Simulation summary

crystal	space group	case	theory	volume per atom [Å^3/atom]	lab value
rhombohedral cadmium oxide	R3m, rhombohedral	under uniaxial strain of +2% in the [0001] direction	HSE06	16.4	unstrained CdO (Fm-3m): volume 12.95 Å³/atom (diffraction)
monoclinic Li2PbGeSeS3	Cm, monoclinic	-	MS0	21.8	-
tetragonal Th4N4I3Br	I4mm, tetragonal	-	GGA-PBEsol	25.2	-
trigonal Si3C	P3m1, trigonal	P = 6 GPa	HSE06	14.0	-
α-copper indium diselenide	-	-	LDA	24.0	volume 24.26 Å³/atom (diffraction)
cubic rubidium magnesium cadmium fluoride Rb2MgCdF6	Fm-3m, cubic	biaxially strained by +0.75% in the (001) plane	r2SCAN+SOC	15.2	-
wurtzite beryllium sulfide	P63mc, hexagonal	-	GGA-PBEsol	14.2	-
ScTe2	P-1	-	PET-OMat-S (machine-learned potential)	31.0	-